1. orthorhombic Cd$_2$Zn$_3$S$_2$Se$_3$ (Imm2, No. 44): GGA-PBEsol a-axis lattice constant 4.004 angstrom, b-axis length 4.022 angstrom, cell parameter along the c axis 28.77 angstrom, mass per unit volume 5.177 g/cc, nearest-neighbor distance averaged over all atoms 2.446 angstrom
2. monoclinic AgCuSnTe$_3$ (P2$_1$/m, No. 11): GGA-PBEsol a-axis lattice constant 8.218 angstrom, b-axis length 4.289 angstrom, cell parameter along the c axis 8.630 angstrom, mass per unit volume 7.351 g/cc, nearest-neighbor distance averaged over all atoms 2.749 angstrom, β (conventional cell) 91.83 °
3. Sn2SSeTe2 (P2): GGA-PBEsol a-axis lattice constant 4.743 angstrom, b-axis length 6.300 angstrom, cell parameter along the c axis 12.23 angstrom, mass per unit volume 5.490 g/cc, nearest-neighbor distance averaged over all atoms 2.622 angstrom, β (conventional cell) 92.25 °
4. C2H2N2S (Pnma), at 2 GPa: r2SCAN+D3(BJ) a-axis lattice constant 9.678 angstrom, b-axis length 5.754 angstrom, cell parameter along the c axis 6.135 angstrom, mass per unit volume 1.674 g/cc, nearest-neighbor distance averaged over all atoms 1.190 angstrom, shortest bond length from H to its first coordination sphere 1.018 angstrom
5. Ba4Cu2Au (P-1), C2/m order: r2SCAN meta-GGA a-axis lattice constant 4.978 angstrom, b-axis length 8.079 angstrom, cell parameter along the c axis 8.215 angstrom, mass per unit volume 5.319 g/cc, nearest-neighbor distance averaged over all atoms 2.953 angstrom
6. monoclinic C$_8$H$_{32}$B$_6$CrO$_2$ (P2$_1$/c, No. 14), under 3 GPa pressure: r2SCAN+rVV10 (remark: not the ground state) a-axis lattice constant 8.559 angstrom, b-axis length 8.046 angstrom, cell parameter along the c axis 11.89 angstrom, nearest-neighbor distance averaged over all atoms 1.176 angstrom, longest Cr–neighbour distance in the first coordination sphere 1.963 angstrom, ΔV/V -12.61 %; vs experimental value: C8H32B6CrO2 (P21/c): a = 9.224, b = 8.725 Å (single crystal, 193 K, single-crystal X-ray diffraction, on the paper's own axes)
7. Al5As4Sb (I-4), +1.5% uniaxial strain along [001]: HSE06 hybrid DFT a-axis lattice constant 9.081 angstrom, cell parameter along the c axis 5.860 angstrom, mass per unit volume 3.823 g/cc, nearest-neighbor distance averaged over all atoms 2.483 angstrom, shortest bond length from As to its first coordination sphere 2.464 angstrom, longest As–neighbour distance in the first coordination sphere 2.478 angstrom
8. orthorhombic TiCoSi (Pnma, No. 62), -0.8% biaxial strain parallel to (001): r2SCAN meta-GGA a-axis lattice constant 6.051 angstrom, b-axis length 3.663 angstrom, cell parameter along the c axis 6.866 angstrom, mass per unit volume 5.887 g/cc, nearest-neighbor distance averaged over all atoms 2.370 angstrom, shortest bond length from Co to its first coordination sphere 2.261 angstrom; vs experimental value: TiCoSi (Pnma): a = 6.1 Å (powder, Guinier X-ray diffraction, on the paper's own axes)
9. monoclinic In$_2$F$_3$ (C2/m, No. 12): HSE06 hybrid DFT a-axis lattice constant 15.68 angstrom, b-axis length 4.312 angstrom, cell parameter along the c axis 6.001 angstrom, mass per unit volume 5.083 g/cc, nearest-neighbor distance averaged over all atoms 2.227 angstrom, β (conventional cell) 112.6 °
10. hexagonal EuPt$_2$C (P6$_2$22, No. 180): PBE+U a-axis lattice constant 5.490 angstrom, cell parameter along the c axis 7.879 angstrom
11. tetragonal BaMn$_2$PSb (I4mm, No. 107), magnetic moments reversed on every other (001) plane: GGA-PBEsol a-axis lattice constant 3.872 angstrom, cell parameter along the c axis 13.64 angstrom, mass per unit volume 6.494 g/cc, nearest-neighbor distance averaged over all atoms 2.518 angstrom
12. cubic IrAg$_7$ (Fm$\bar{3}$m, No. 225), under 6 GPa pressure: r2SCAN meta-GGA a-axis lattice constant 8.014 angstrom, mass per unit volume 12.23 g/cc, nearest-neighbor distance averaged over all atoms 2.833 angstrom, shortest bond length from Ir to its first coordination sphere 2.833 angstrom, longest Ir–neighbour distance in the first coordination sphere 2.833 angstrom, ΔV/V -4.113 %
13. tetragonal ordered Hf$_{0.75}$Zr$_{0.25}$Fe (P4/mmm, No. 123): r2SCAN meta-GGA a-axis lattice constant 3.125 angstrom, cell parameter along the c axis 12.51 angstrom, mass per unit volume 11.55 g/cc, nearest-neighbor distance averaged over all atoms 2.702 angstrom, shortest bond length from Zr to its first coordination sphere 2.725 angstrom, longest Zr–neighbour distance in the first coordination sphere 2.725 angstrom
14. NaLuTe2 (P63/mmc): r2SCAN meta-GGA a-axis lattice constant 4.328 angstrom, cell parameter along the c axis 15.42 angstrom, mass per unit volume 6.018 g/cc, nearest-neighbor distance averaged over all atoms 3.097 angstrom
15. Nb2Mo3Se10 (Cm), -2.4% biaxial strain in the (001) plane: r2SCAN+D3(BJ) a-axis lattice constant 12.64 angstrom, b-axis length 3.285 angstrom, cell parameter along the c axis 15.09 angstrom, mass per unit volume 6.955 g/cc, nearest-neighbor distance averaged over all atoms 2.537 angstrom, shortest bond length from Nb to its first coordination sphere 2.532 angstrom
16. monoclinic S (P2$_1$/c, No. 14): r2SCAN+D3(BJ) a-axis lattice constant 9.700 angstrom, b-axis length 7.680 angstrom, mass per unit volume 2.189 g/cc, nearest-neighbor distance averaged over all atoms 2.002 angstrom, β (conventional cell) 102.4 °, shortest bond length from S to its first coordination sphere 1.974 angstrom; vs experimental value: a = 9.68, b = 7.641, c = 9.409 Å (163 K, X-ray structure analysis, on the paper's own axes), density 2 g/cm³ (monoclinic, 298 K)
17. orthorhombic NiCuAl (Imma, No. 74): r2SCAN meta-GGA a-axis lattice constant 4.592 angstrom, b-axis length 4.830 angstrom, cell parameter along the c axis 6.636 angstrom, mass per unit volume 6.734 g/cc, nearest-neighbor distance averaged over all atoms 2.460 angstrom, shortest bond length from Ni to its first coordination sphere 2.351 angstrom
18. orthorhombic Ta$_3$ZnN (Cmcm, No. 63): r2SCAN meta-GGA a-axis lattice constant 3.165 angstrom, b-axis length 10.76 angstrom, cell parameter along the c axis 8.309 angstrom, mass per unit volume 14.61 g/cc, nearest-neighbor distance averaged over all atoms 2.259 angstrom, shortest bond length from Zn to its first coordination sphere 2.627 angstrom
19. monoclinic C$_{38}$H$_{22}$ (P2$_1$/c, No. 14), under 2 GPa pressure: r2SCAN+D3(BJ) a-axis lattice constant 11.09 angstrom, b-axis length 5.681 angstrom, cell parameter along the c axis 17.55 angstrom, mass per unit volume 1.464 g/cc, nearest-neighbor distance averaged over all atoms 1.154 angstrom, shortest bond length from C to its first coordination sphere 1.077 angstrom; vs experimental value: C38H22 (P21/c): a = 11.787, b = 5.957, c = 18.334 Å (single crystal, 173 K, single-crystal X-ray diffraction, on the paper's own axes)
20. tetragonal Zr$_3$W$_2$ (I4/mmm, No. 139), under uniaxial strain of +0.8% in the [001] direction: r2SCAN meta-GGA a-axis lattice constant 3.375 angstrom, cell parameter along the c axis 17.42 angstrom, mass per unit volume 10.73 g/cc, nearest-neighbor distance averaged over all atoms 2.853 angstrom, shortest bond length from W to its first coordination sphere 2.828 angstrom, longest W–neighbour distance in the first coordination sphere 2.954 angstrom
21. rhombohedral CaInI$_3$ (R3m, No. 160): r2SCAN+rVV10 a-axis lattice constant 8.549 angstrom, cell parameter along the c axis 10.91 angstrom, mass per unit volume 3.863 g/cc, nearest-neighbor distance averaged over all atoms 3.103 angstrom, minimum In–neighbor distance d$_{min}$ 3.313 angstrom
22. NiPtAu2Ag4 (Pm), +1.5% biaxial strain in the (001) plane: r2SCAN meta-GGA a-axis lattice constant 4.936 angstrom, b-axis length 2.901 angstrom, cell parameter along the c axis 9.362 angstrom, mass per unit volume 13.62 g/cc, nearest-neighbor distance averaged over all atoms 2.778 angstrom, shortest bond length from Au to its first coordination sphere 2.722 angstrom
23. triclinic TlC$_4$O$_2$F$_2$ (P$\bar{1}$, No. 2), under uniaxial strain of -0.75% in the [010] direction: r2SCAN meta-GGA a-axis lattice constant 3.668 angstrom, b-axis length 6.732 angstrom, cell parameter along the c axis 10.16 angstrom, mass per unit volume 4.474 g/cc, nearest-neighbor distance averaged over all atoms 1.483 angstrom, shortest bond length from Tl to its first coordination sphere 2.780 angstrom; vs experimental value: TlC4O2F2 (P-1): a = 3.718, b = 6.76, c = 10.202 Å (293 K, X-ray diffraction, on the paper's own axes)
24. Mg2GdNi9 (R-3m): GGA-PBEsol a-axis lattice constant 4.789 angstrom, cell parameter along the c axis 23.35 angstrom, mass per unit volume 7.886 g/cc, nearest-neighbor distance averaged over all atoms 2.475 angstrom